DFT results

At the GW (G0W0 from PBE) level, tetragonal scheelite BiVO4 shows a calculated largest energy gap near the Fermi level of 3.577 eV and a calculated occupied-unoccupied gap of 3.577 eV.
According to PBEsol, In2Al4P5Sb (space group No. 156) has a calculated largest energy gap near the Fermi level of 0.265 eV and a calculated occupied-unoccupied gap of 0.265 eV.
At the HSE06 level, a Nb-for-W substitution (Nb_W) in K3HWOS4 (space group No. 31) (1 in 4) shows a calculated largest energy gap near the Fermi level of 2.706 eV, a calculated occupied-unoccupied gap of 0.694 eV, a total spin magnetic moment of the cell of 1 μ_B and a max. atomic spin moment ms of 0.236 μ_B.
At the HSE06 level, Te substituting for Se (next to 4 Zn) in CdZn7S6Se2 (space group P1) (1 in 4) shows a calculated largest energy gap near the Fermi level of 2.296 eV and a calculated occupied-unoccupied gap of 2.296 eV.
At the HISS level, a P-for-O substitution (P_O) (6-fold site) in hexagonal Y2O3 (space group No. 164) (1 in 18) shows a calculated largest energy gap near the Fermi level of 2.494 eV, a calculated occupied-unoccupied gap of 1.680 eV and a total spin magnetic moment of the cell of 1 μ_B. When undoped Y2O3 (cubic, Ia-3) is measured, the band gap is 5.6 eV.
According to PBEsol0, MgSc2HfO6 (space group No. 146) has a calculated largest energy gap near the Fermi level of 7.072 eV and a calculated occupied-unoccupied gap of 7.072 eV.
At the r2SCANh level, CaGa2As2O7 (space group No. 155) shows a calculated largest energy gap near the Fermi level of 5.192 eV and a calculated occupied-unoccupied gap of 5.192 eV.
According to HSE06, As substituting for Hg in HgO (space group P3221) (1 in 12) has a calculated largest energy gap near the Fermi level of 1.883 eV and a calculated occupied-unoccupied gap of 0.000 eV. When undoped HgO (Pnma) is measured, the band gap is 1.9 eV (powder).
According to HSE06, the neutral Zn vacancy (V_Zn) (site 2 of 3) in ordered Cd0.625Zn0.375Se (space group No. 8) (32-atom cell) has a calculated largest energy gap near the Fermi level of 1.645 eV and a calculated occupied-unoccupied gap of 0.000 eV.
At the DD-r2SCANH level, LiTlZnSe2 (space group No. 156) shows a calculated largest energy gap near the Fermi level of 1.772 eV and a calculated occupied-unoccupied gap of 1.772 eV.
According to HSE06, a B-for-Al substitution (B_Al) (site 1 of 2) in InAl2As3 (space group No. 9) (1 in 12) has a calculated largest energy gap near the Fermi level of 1.790 eV and a calculated occupied-unoccupied gap of 1.790 eV.
At the HSE06 level, CsCaMnCl6 (space group No. 5) shows a calculated largest energy gap near the Fermi level of 2.148 eV, a calculated occupied-unoccupied gap of 2.037 eV and a max. atomic spin moment ms of 3.853 μ_B.
At the PBEsol+D3 level, a Sn-for-Ga substitution (Sn_Ga) (site 2 of 2) in InGa2BP4 (space group No. 160) (1 in 8) (remark: doubtful) shows a calculated largest energy gap near the Fermi level of 0.281 eV.
According to HSEsol+SOC, HgZn5S3Se3 (space group No. 25) has a calculated largest energy gap near the Fermi level of 1.678 eV and a calculated occupied-unoccupied gap of 1.678 eV.
At the HSE06+D3(BJ) level, a neutral Se vacancy in TeSe2 (space group C2) (24-atom cell) shows a calculated largest energy gap near the Fermi level of 0.911 eV and a calculated occupied-unoccupied gap of 0.911 eV.
At the HISS level, Ag2HgGeSe2Te2 (space group No. 5) shows a calculated largest energy gap near the Fermi level of 0.807 eV and a calculated occupied-unoccupied gap of 0.807 eV.